We ran PBE on ordered Ta<sub>0.5</sub>Nb<sub>0.5</sub>N [P-6m2, hexagonal] and found that its ΔE<sub>f</sub> is -1.11 eV atom⁻¹.

We ran r2SCAN on SnGe2CSi8 [C2] and found that its ΔE<sub>f</sub> is 0.19 eV atom⁻¹.

We ran PBEsol on rock-salt TiN [Fm-3m] and found that its ΔE<sub>f</sub> is -1.96 eV atom⁻¹. Experimentally, it has a formation enthalpy of -336 kJ/mol, or -1.74 eV/atom (NaCl type, 298 K).

When Ge1 Ni1 Pd1 Si1 [Pmn2<sub>1</sub>, orthorhombic] is calculated with PBEsol (remark: doubtful: it includes the strain energy of another functional's geometry), the ΔE<sub>f</sub> is -0.47 eV atom⁻¹.

We ran PBEsol on HfNi2Sb [P63/mmc] and found that its ΔE<sub>f</sub> is -0.58 eV atom⁻¹.

When a sheet of BAs [P63/mmc] (1 layer) is calculated with vdW-DF-cx, the ΔE<sub>f</sub> is 0.55 eV atom⁻¹.

When Co1 Ni3 [I4/mmm, tetragonal] is calculated with PBEsol, the ΔE<sub>f</sub> is 0.00 eV atom⁻¹.

When antimony(III) selenide (Sb<sub>2</sub>Se<sub>3</sub>) [Pnma, orthorhombic] is calculated with PET-OMAD-S+D3(BJ) (machine-learned potential), the ΔE<sub>f</sub> is -0.25 eV atom⁻¹. In experiments on it, the formation enthalpy is -128 kJ/mol (at 298.15 K, by direct synthesis calorimetry).

We ran PBE on AlSc2N3 [C2/m] and found that its ΔE<sub>f</sub> is -1.56 eV atom⁻¹.

We ran PBE+D3(BJ) on a sheet of BiSb3S3Te3 [Cm] (1 layer) and found that its ΔE<sub>f</sub> is -0.16 eV atom⁻¹.

When AlB3N4 [P-43m] is calculated with PBEsol+D3(BJ) (remark: doubtful: it includes the strain energy of another functional's geometry), the ΔE<sub>f</sub> is -1.18 eV atom⁻¹.

We ran PBEsol on ordered Al<sub>1.5</sub>Ga<sub>0.5</sub>O<sub>3</sub> [R3, rhombohedral] and found that its ΔE<sub>f</sub> is -2.85 eV atom⁻¹.